Computed values

In2AlP2As in Cm by optB88-vdW → cell volume per atom 25 Å3/atom
Hf2S2SeTe in Cm, Cm order with 50% unlike pairs by r2SCAN+rVV10 → enthalpy of formation -1.4 eV atom⁻¹
HfV3Cd2C2 in P3m1 by PET-OMat-S (machine-learned potential) → enthalpy of formation -0.3 eV atom⁻¹
HgMg3Se4 in Pmm2 by GGA-PBEsol (remark: without LO-TO splitting) → top zone-centre optical mode 304 cm⁻¹
NiBaS2O8 in R-3 by DFT-LDA → cell volume per atom 12 Å3/atom
rhombohedral LaAlO3 in R-3c, +1% biaxial strain in the (10-10) plane by r2SCAN meta-GGA → cell volume per atom 11 Å3/atom; vs measured: unstrained LaAlO3 (R-3c): volume 11.05 Å³/atom (diffraction)
Rb4BeAsP in Cm by GGA-PBEsol → K0 16 GPa
AlMn in P4/mmm, -1.5% uniaxial strain along [110] by r2SCAN meta-GGA → density of states within about 0.2 eV of the Fermi energy 0.503 states/eV per atom, average electron speed at the Fermi level 5.429 10⁵ m/s, spin polarisation near the Fermi level -43.94 %, largest atomic spin magnetic moment 2.723 Bohr magnetons, E(ε) − E(0) 1.800 meV/atom, uniaxial stress σ (positive in tension) -2.645 GPa; vs measured: unstrained AlMn (τ, P4/mmm): ordered moment 1.94 μB (for Mn)
IrCs2F5 in P4/mmm by PET-OMat-S (machine-learned potential) → Voigt–Reuss–Hill shear modulus 10.77 GPa, aggregate Young's modulus Y (VRH) 27.73 GPa, second-order elastic constant C11 27.79 GPa, second-order elastic constant C12 10.29 GPa, second-order elastic constant C13 11.71 GPa, second-order elastic constant C33 102.0 GPa
VSc2AsO8 in I-4, +2% uniaxial strain along [001], other dimensions held by rSCAN → calculated band gap 3.0 eV
BiCu6SbSe8 in Amm2 by HSE06 hybrid DFT (remark: doubtful: the average over energy may be far from the value at the Fermi level itself, and can even change the other way) → density of states within about 0.4 eV of the Fermi energy 0.382 states/eV per atom
Al2Na2SeS3 in C2 by HSE06 hybrid DFT → cell volume per atom 24 Å3/atom
Ir2Co3Si5 in C2/m by GGA-PBEsol → enthalpy of formation -0.5 eV atom⁻¹
MoHfTi2Se8 in Cm by r2SCAN+rVV10 → density of states within about 0.4 eV of the Fermi energy 0.424 states/eV per atom
Sc2Sn3Se6 in P-31m by r2SCAN meta-GGA → cell volume per atom 28 Å3/atom
La6C2BiSb in Fm-3m by WC → cell volume per atom 28 Å3/atom
PtNi2Ge4 in R-3m, +2.4% biaxial strain in the (0001) plane by r2SCAN meta-GGA → cell parameter a 3.909 angstrom, cell parameter along the c axis 25.09 angstrom, mass density 9.049 g/cm³, average distance from each atom to its closest neighbor 2.476 angstrom, shortest Pt–neighbor distance in the first coordination shell 2.547 angstrom, longest Pt bond length in the first coordination shell 2.617 angstrom
Pb4MgSSe4 in I4/m, -0.5% biaxial strain in the (001) plane by HSE06 hybrid DFT → cell parameter a 9.406 angstrom, cell parameter along the c axis 6.098 angstrom, mass density 7.394 g/cm³, average distance from each atom to its closest neighbor 2.807 angstrom, shortest S–neighbor distance in the first coordination shell 2.888 angstrom, longest S bond length in the first coordination shell 3.049 angstrom
TiMg8Si3S16 in Pm by r2SCAN meta-GGA → enthalpy of formation -1.4 eV atom⁻¹
VNbHfTe6 in P3m1 by MS-PBEl → magnetization M 0.2 μ_B/atom
SnAl2GeO7 in Cm by MACE-MPA-0 (machine-learned potential) → lowest optical phonon frequency at Γ (imaginary shown as negative) -86.32 cm⁻¹
Al4CuNi2 in R3m by HSE06 hybrid DFT → enthalpy of formation -0.2 eV atom⁻¹
BaLa4Y4 in I4/mmm by vdW-DF3-opt2 → density of states within about 0.2 eV of the Fermi energy 1.525 states/eV per atom
AlCu4Ni2 in C2/m by GGA-PBEsol → density of states within about 0.2 eV of the Fermi energy 0.483 states/eV per atom